Simulation summary

Hf₄CN₂ in I-4m2, (100) biaxial strain, ε = -2.4% by PET-MAD-S 1.6 (machine-learned potential) → energy relative to the unstrained structure 24.76 meV/atom, direction-averaged in-plane stress σ_ip (positive for tension) -13.02 GPa
SrAg2Si2 in I4/mmm by DFT (r2SCAN) → a-axis lattice constant 4.390 Å, lattice constant c 10.48 Å, theoretical density 5.911 g/cm^3, average nearest-neighbor distance ⟨d_NN⟩ 2.647 Å [experiment: a = 4.383, c = 10.464 Å (X-ray powder diffraction), density = 5.94 g/cm³ (ThCr2Si2 type, X-ray density, X-ray diffraction)]
LiH in Fm-3m by GW (G0W0 from LDA) → computed minimum direct band gap 4.626 eV
NbWO₄ in Cmmm, under uniaxial strain of -0.8% in the [100] direction by DFT-PBE (remark: doubtful: the average over energy may be far from the value at the Fermi level itself, and can even change the other way) → N(E) within ~0.2 eV of E_F 0.495 states/eV per atom
ScCu₂GaO₄ in P-3m1, under uniaxial strain of -0.8% in the [0001] direction by GW (G0W0 from PBE) → computed E_gap 2.23 eV
AuAlTe₂ in P-3m1 by DFT (r2SCAN) → a-axis lattice constant 4.031 Å, lattice constant c 6.977 Å, theoretical density 8.104 g/cm^3, average nearest-neighbor distance ⟨d_NN⟩ 2.883 Å
Sn2GeSe6, sheet by DFT-PBE → average in-plane Young's modulus of the sheet 60.00 N/m
ordered W₀.₅Mo₀.₅O₃ in Amm2, at 4.5 GPa by DFT-PBE → lowest zone-center optical phonon frequency (negative if imaginary) 52.91 1/cm, direction-averaged optical dielectric constant 6.017, zero-frequency electronic refractive index (directional average) 2.453